| formula | symmetry | system | functional | remark | result | experimental value |
|---|---|---|---|---|---|---|
| ReFeB | #62 | - | DFT-r2SCAN | - | net magnetization 0.0 μB per atom | - |
| PdAu2Hg | P4/mmm | - | phonons alone in PBEsol, at 300 K | - | electronic mean free path ℓ at room temperature 34.9 nm | - |
| Nb12AlSiSb2 | #202 | (201)-oriented surface | DFT-PBEsol | - | surface energy γ 2.2 J/m^2 | - |
| 1T-TaS2 | P-3m1 | - | DFT-r2SCAN | - | hyperbolic bandwidth 0.50 eV; CIELAB chroma C*ab 24; lightness L* 70; redness (a*) -3; color coordinate b* 24; minimum plasma frequency over polarization directions 1.44 eV | - |
| HfAuAl | #62 | element: Au | r2SCAN, harmonic | - | RMS displacement of Au along one axis at 298 K (r2SCAN) 0.077 Å | - |
| Na2Be2AsP | #187 | - | DFT-r2SCAN | - | E_f -0.6 eV/atom | - |
| CuGaSbI | #160 | - | DFT-PBE | - | calculated minimum direct band gap 0.40 eV | - |
| Zr5Ga3 | #193 | - | DFT-r2SCAN | - | hyperbolic bandwidth 0.00 eV; CIELAB chroma C*ab 13; lightness L* 80; redness (a*) -3; color coordinate b* 12; minimum plasma frequency over polarization directions 1.90 eV | - |
| Pm3AgSnS7 | #173 | - | DFT-r2SCAN | - | E_f -1.6 eV/atom | - |
| Ti2H3 | #115 | - | DFT-PBEsol | - | resistivity ρ at 300 K 33 μΩ cm | - |
| YbNiN | #131 | - | DFT-r2SCAN | the magnetic order is undecided | net magnetization 0.0 μB per atom | - |
| Rb2GeF6 | P-3m1 | - | DFT-r2SCAN | - | mean atomic volume 16 Å³/atom | volume = 15.61 Å³/atom (diffraction) |
| KLaSiSe4 | P21 | - | r2SCAN+rVV10 | - | electron effective mass 1.30 mₑ | - |
| TlTeO2F | #8 | - | DFT (LDA) | - | mean atomic volume 17 Å³/atom | - |
| VPdAu | #62 | - | a learned potential, at 300 K with vibrations, on a structure that the potential relaxed and DFT didn't | - | volume at room temperature from a machine-learned potential including vibrational effects 14.90 Å³/atom | - |
| FrB3O5 | P212121 | - | DFT-r2SCAN | - | density ρ 4.42 g cm⁻³; decomposition energy ΔEd (compound minus competing phases) -44 meV atom⁻¹ | - |
| ZrTiO4 | #30 | - | DFT-r2SCAN | - | net magnetization 0.0 μB per atom | - |
| CaZnSbH | #129 | - | r2SCAN, quasi-harmonic to first order | - | mean linear thermal expansion coefficient at room temperature from r2SCAN 19.3 ×10⁻⁶ K⁻¹; thermodynamic Gruneisen parameter γth at room temperature from the r2SCAN meta-GGA 1.41; αV BT (300 K, r²SCAN) 2.40 MPa/K | - |
| Li2ZrN2 | #164 | - | DFT-r2SCAN | - | largest principal effective mass of holes 3.07 mₑ; vertical energy spacing from the valence band edge to the next band below 0.00 eV; minimum energy separation to the next conduction band for states near the CBM 2.60 eV; smallest separation ΔE_min to the next band for near-edge hole states 0.00 eV; absolute CBM offset between spin channels 0.00 eV; magnitude of the exchange splitting of the valence band edge 0.00 eV | - |
| full-Heusler Li2CaSn | - | - | DFT-HSE06 | - | E_f -0.6 eV/atom | - |
| CaPtRh2O6 | #12 | - | DFT-r2SCAN | - | net magnetization 0.0 μB per atom | - |
| tetragonal NH4I | - | - | DFT-r2SCAN | - | electronic part of the relative permittivity at the r²SCAN level 3.24 | - |
| KSnAs3O6 | #146 | - | DFT-r2SCAN | - | density ρ 3.05 g cm⁻³; decomposition energy ΔEd (compound minus competing phases) 93 meV atom⁻¹; cohesive energy per atom 4.11 eV/atom | - |
| YbNi2GeP | #107 | - | DFT-r2SCAN | - | resistivity ρ at 300 K 18 μΩ cm | - |